First-principles data

| formula | space group | case | theory | cell volume per atom [A^3/atom] | experiment |
|---|---|---|---|---|---|
| rhombohedral NbBSi₂ | R3m | +3% biaxial strain in the (0001) plane | PBEsol | 14.1 | - |
| orthorhombic tridymite (SiO2) | C2221 | - | BKS (force field) | 14.8 | volume = 15.08 Å³/atom (diffraction) |
| trigonal HfZrBr₃Cl₃ | P31m | - | PBE+D3(BJ) | 28.6 | - |
| tetragonal ordered In₀.₅Ga₀.₅N | P-4m2 | +2% uniaxial strain along [110] | PBEsol | 13.4 | - |
| cubic trisilicon tetranitride | - | at 20 GPa | GFN1-xTB (tight binding) | 8.4 | Si3N4 (P63/m) at ambient pressure: volume = 10.40 Å³/atom (295 K, diffraction) |
| trigonal MoWNi | P3m1 | - | EAM (force field) | 15.5 | - |
| LaYO3 | P3m1 | at 5 GPa | vdW-DF-cx | 14.3 | - |
| trigonal Mo₂Cu | P-3m1 | - | EAM (force field) | 16.0 | - |
| rhombohedral boron subphosphide | R-3m | +1% biaxial strain in the (10-10) plane | PBEsol | 8.8 | - |
| tetragonal CoAl₄ | I4/m | - | EAM (force field) | 15.5 | - |
| MgZnSSe | P3m1 | - | vdW-DF2 | 25.1 | - |
| orthorhombic strontium zirconium trioxide | Cmcm | - | SevenNet-l3i5 (machine-learned potential) | 14.4 | SrZrO3 (Pnma): volume = 13.79 Å³/atom (diffraction) |